Computed values

MgNbFe2 in Fm-3m by HSE06 hybrid DFT => near-Fermi-level density of states (DOS, window half-width ≈ 0.2 eV) 0.283 states/eV per atom, spin polarization ratio near the Fermi energy 15.56 %, maximum atom-resolved spin moment 3.392 μ_B
1T-titanium ditelluride in P-3m1, -0.5% strain applied along the [11-20] axis by HSE06+D3(BJ) => mean atomic volume 24.4 Å³/atom [observed: unstrained TiTe2 (P-3m1): volume 26.76 Å³/atom (diffraction)]
BaAg2MnS4 in I222 by GGA-PBEsol => mean atomic volume 21.5 Å³/atom
Ru2RhNi2Ti5 in R-3m by SevenNet-l3i5 (machine-learned potential) (remark: without LO-TO splitting) => highest Γ-point phonon frequency 269 1/cm
NdPt2Si2 in I4/mmm by optB86b-vdW+U+SOC => near-Fermi-level density of states (DOS, window half-width ≈ 0.2 eV) 0.650 states/eV per atom, maximum atom-resolved spin moment 2.831 μ_B, maximum absolute local orbital moment 1.601 μ_B
V3CAs in Cmcm by GGA-PBEsol => formation energy from the elements -0.60 eV atom⁻¹
Hf6AlGaP in P-6 by MACE-MPA-0 (machine-learned potential) (remark: without LO-TO splitting) => highest Γ-point phonon frequency 280 1/cm
ordered Ga0.2Al0.8N in I4/m, -1.5% strain applied along the [100] axis by HSE06 hybrid DFT => calculated band-gap energy 4.82 eV
Na2TeF6 in P-31m, P-31m chemical order, 67% hetero-pairs by DFT-LDA => total-energy difference E − E(ordered P312) -25.49 meV per atom
Y2CoNi4Si3 in P-4m2, at 6 GPa by DFT-LDA => near-Fermi-level density of states (DOS, window half-width ≈ 0.2 eV) 0.860 states/eV per atom, spin polarization ratio near the Fermi energy -19.90 %, maximum atom-resolved spin moment 1.176 μ_B
CsLuCdTe3 in Cmcm by optB88-vdW => formation energy from the elements -1.11 eV atom⁻¹
ZrTiPd2Si2 in P-4m2, P-4m2 order with 100% unlike pairs by MVS => calculated band-gap energy 0.70 eV
Cs2BaCd2Te4 in C2/m by SevenNet-0 (machine-learned potential) => formation energy from the elements -1.06 eV atom⁻¹
HgTe (mercury telluride) in P63/mmc, at a pressure of 4 GPa by PET-MAD-S 1.6 (machine-learned potential) => mean atomic volume 31.8 Å³/atom [observed: HgTe (F-43m) at ambient pressure: volume 33.50 Å³/atom (diffraction)]
Ta2Mn4FeIr in Pm by HSE06 hybrid DFT (remark: not the ground state) => calculated band-gap energy 0.00 eV
Ni2AgCuIn8 in P422 by r²SCAN+rVV10 => mean atomic volume 19.3 Å³/atom